First-principles data

Compound; Space group; Case; Method; Remark; Result; experimental value
Cr2 K3 P3 S12; P2_1/c; -; r²SCAN; -; volume per atom 27.3 Å³ per atom; volume 25.68 Å³/atom (diffraction)
Li1 N3; C2/m; -; optB88-vdW; -; calculated smallest direct band-gap energy Eg,dir 4.10 eV; -
rock-salt RbI; -; -; PBE+D3; -; ε(0) 5.1; static permittivity 4.91 (290 K)
ferruccite (NaBF4); Cmcm; -; HSE; -; ΔEf -3.10 eV atom⁻¹; formation enthalpy -1844.7 kJ/mol (298 K)
chalcopyrite ZnSnP2; I-42d; -; GGA-PBEsol; of the electrons alone, at long wavelengths; "refractive index (RI) 3.54; optical anisotropy Δn 0.00450"; -
Cs1 Ho1 Te3 Zn1; Cmcm; -; vdW-DF-cx; -; volume per atom 34.7 Å³ per atom; volume 35.31 Å³/atom (153 K, diffraction)
Be2 O4 Si1; R-3; -; RPBE; -; bulk modulus B0 166 GPa; bulk modulus 201 GPa (phenakite, high-pressure diffraction)
scheelite-type CaMoO4; I41/a; -; PET-OMat, harmonic, on a structure that the potential relaxed and DFT didn't; without LO-TO splitting; highest phonon wavenumber at q = 0 (without LO–TO splitting) 811 cm^-1; highest zone-centre phonon 879 cm⁻¹ (spontaneous Raman)
SmScO3; Pnma; on the r2SCAN structure; DD-RSH-CAM; 4f levels left out; calculated smallest direct band-gap energy Eg,dir 7.65 eV; SmScO3 (Pnma): optical gap 5.55 eV (from extrapolating the direct absorption edge, at an unstated temperature, by spectroscopic ellipsometry, on a film)
tetragonal TlInSe2; I4/mcm; on the r2SCAN+rVV10 structure; HISS; -; calculated smallest direct band-gap energy Eg,dir 1.25 eV; smallest direct gap 1.36 eV (TlSe type, single crystal, forbidden direct transition, extrapolated to zero pressure, optical absorption)
γ'-MoC; P63/mmc; -; GGA-PBE; -; volume per atom 10.5 Å³ per atom; -
NaCl-type BaO; -; -; HSE06+D3; -; calculated VBM–CBM gap 3.16 eV; band gap 4.0 eV (rocksalt)
chalcopyrite AgGaS2; I-42d; -; rev-vdW-DF2; without LO-TO splitting; highest phonon wavenumber at q = 0 (without LO–TO splitting) 343 cm^-1; highest zone-centre phonon 368 cm⁻¹ (a transverse E mode)
CsCl-type RuAl; -; -; r2SCAN+rVV10; -; net magnetic moment μ 0.00 Bohr magnetons per atom; -
B2 C1 Ni2 Tm1; I4/mmm; -; vdW-DF-cx; -; "longitudinal acoustic velocity (vL) 6.01 km s⁻¹; shear sound velocity 3.03 km s⁻¹; Debye temperature θD 456 K"; B2 C1 Ni2 Tm1 (phase not stated): Debye temperature 320 K (1.5 to 400 K, calorimetric, specific heat)
pyrochlore Yb2Ti2O7; -; -; PBE+D3; -; "stiffness matrix element C33 323 GPa; stiffness matrix element C44 91.8 GPa; stiffness matrix element C66 91.8 GPa"; -
half-Heusler MnPtSn; F-43m; -; r²SCAN; -; net magnetic moment μ 1.33 Bohr magnetons per atom; saturation moment per atom 1.17 μB (C1b)
CsCdInTe3; C2/c; on the r2SCAN+rVV10 structure; HISS; -; calculated smallest direct band-gap energy Eg,dir 2.39 eV; band gap 1.78 eV (direct)
1T-PdTe2; -; -; MS2; -; "unit-cell parameter a 4.038 angstrom; cell length c 5.045 angstrom"; a = 4.037, c = 5.132 Å (merenskyite)
Y3Fe5O12 garnet; -; using the r²SCAN-D3 relaxed structure; HSE; on the structure from r²SCAN+D3; electronic contribution to the dielectric constant 4.61; electronic permittivity 4.84 (garnet)
InBr3; C2/m; -; HSEsol; -; volume per atom 32.8 Å³ per atom; volume 30.33 Å³/atom (diffraction)
B6 Sr1; Pm-3m; -; MS2; -; volume per atom 10.4 Å³ per atom; -
O20 P5 Rb3 Ti3; Pca2_1; -; PBE+D3; -; "unit-cell parameter a 18.404 angstrom; unit cell dimension b 6.343 angstrom; cell length c 14.886 angstrom"; a = 18.297, b = 6.304, c = 14.794 Å (orthorhombic, single crystal, 296.15 K, single-crystal XRD, on the paper's own axes)
Mn1 P1 Se3; R-3; -; r2SCAN+D3; "D3 may have made this false; in its own antiferromagnetic order"; net magnetic moment μ 0.00 Bohr magnetons per atom; -
9R-BaRuO3; -; -; optB88-vdW; -; ΔEf -2.10 eV atom⁻¹; -
S11 Ta2 Tl4; P-1; -; HSE; -; ΔEf -0.64 eV atom⁻¹; -
monoclinic WO3; P2_1/c; -; HSE; -; ΔEf -2.12 eV atom⁻¹; formation enthalpy -843.4 kJ/mol
brownmillerite-type Sr2Co2O5; Ima2; -; GGA-PBE; -; volume per atom 13.3 Å³ per atom; volume 13.36 Å³/atom (diffraction)
Ni4B3; Pnma; -; r2SCAN0; -; ΔEf -0.16 eV atom⁻¹; formation enthalpy -179.1 kJ/mol (orthorhombic, 298 K)
dimorphite (As4S3); Pnma; -; r2SCANh; -; ΔEf -0.14 eV atom⁻¹; -
BaCrO4; Pnma; -; HSE06+D3; -; "unit-cell parameter a 9.000 angstrom; unit cell dimension b 5.503 angstrom; cell length c 7.268 angstrom"; a = 9.117, b = 5.526, c = 7.335 Å (powder X-ray diffraction at ambient conditions, on the paper's own axes)
Cd1 Mo1 O6 Te1; P-42_1m; -; vdW-DF3-opt2; -; "unit-cell parameter a 5.287 angstrom; cell length c 9.017 angstrom"; a = 5.286 Å (tetragonal)